First-principles data

CaOsO4 (I41/a, No. 88) | HSE06 hybrid DFT | theoretical minimum vertical band gap 2.005 eV | largest local spin magnetic moment μ_spin 0.858 μB
magnesium germanium nitride (R3m, No. 160), +3% biaxial strain in the (10-10) plane | HSE06 hybrid DFT | theoretical minimum vertical band gap 1.156 eV [experiment: MgGeN2 (Pna21): band gap 4.28 eV (film, optical transmittance)]
Sr2HfS4 (Pbam, No. 55), -1% uniaxial strain along [010] | GW (G0W0@HSE06) | theoretical minimum vertical band gap 2.888 eV
SnSiS4 (I-4, No. 82), on the lattice of GeSiS4 | HSE06 hybrid DFT | theoretical minimum vertical band gap 3.330 eV
InSc3SeTe5 (R3m, No. 160) | sX-LDA | theoretical minimum vertical band gap 1.351 eV
NaBaAgPbSe4 (I-4, No. 82) | LDA (VWN) | theoretical minimum vertical band gap 0.420 eV
barium peroxide (I41/amd, No. 141) | HISS+SOC (remark: doubtful: the run may have ended in a false, metastable or unconverged electronic or spin state) | theoretical minimum vertical band gap 0.274 eV
kesterite Cu2CdGeS4 (I-4) | DD-RSH-CAM | theoretical minimum vertical band gap 2.024 eV [experiment: Cu2CdGeS4 (wurtz-stannite, Pmn21): band gap 2.0 eV (300 K, average or recommended value)]
magnesium gallate (Cmcm, No. 63), on the lattice of MgAl2O4 | r2SCAN meta-GGA | theoretical minimum vertical band gap 4.833 eV
MgCaTe2 (P4/mmm, No. 123) | r2SCAN0 | theoretical minimum vertical band gap 2.402 eV
Ga7AlP8 (R3m, No. 160) | HSE06 hybrid DFT | theoretical minimum vertical band gap 2.572 eV
SrInO6I (P312, No. 149) | B3LYP | theoretical minimum vertical band gap 4.242 eV | G_VRH 41.04 GPa | Young's modulus (Voigt–Reuss–Hill average) 106.1 GPa | single-crystal elastic constant C11 191.4 GPa | single-crystal elastic constant C12 95.06 GPa | single-crystal elastic constant C13 43.58 GPa
Sr5MgS6 (C2/m, No. 12), +1.2% uniaxial strain along [010] | DFT (PBEsol) | theoretical minimum vertical band gap 2.835 eV
Mg3Zn3S2Se4 (Cm, No. 8) | HSE06 hybrid DFT | theoretical minimum vertical band gap 3.012 eV
Li4CuNF2 (Immm, No. 71) | DD-PBE0 | theoretical minimum vertical band gap 3.263 eV
Sr4As2ClBr (P2/m), -1% biaxial strain in the (100) plane | HSE06 hybrid DFT | theoretical minimum vertical band gap 2.030 eV
HfO2 (Pca21), -1% biaxial strain in the (100) plane | DD-RSH-CAM | theoretical minimum vertical band gap 7.376 eV [experiment: unstrained HfO2 (monoclinic, P21/c): smallest direct gap 5.61 eV (powder, 300 K, diffuse reflectance)]
MgCu2SiSe4 (Pmn21), +4.5% shear strain between [010] and [100] | HSE06 hybrid DFT | theoretical minimum vertical band gap 2.082 eV
TiGe3C4 (P3m1) | HSE06 hybrid DFT | theoretical minimum vertical band gap 2.398 eV
ZnV2O6 (C2), +1.5% biaxial strain in the (100) plane | B3LYP | theoretical minimum vertical band gap 4.439 eV [experiment: unstrained ZnV2O6 (C2/m): smallest direct gap 2.6 eV (powder, diffuse reflectance)]
Li2PbGeS4 (I-42m, No. 121) | DFT-LDA | theoretical minimum vertical band gap 2.155 eV
CsNaSeF6 (P312, No. 149), +1% biaxial strain in the (0001) plane | DFT (PBEsol) | theoretical minimum vertical band gap 4.522 eV
magnesium sulfate (I41/amd, No. 141) | HSE06 hybrid DFT | theoretical minimum vertical band gap 7.953 eV
molybdenum dinitride (P63/mmc, No. 194), at 15 GPa | B3LYP | theoretical minimum vertical band gap 2.211 eV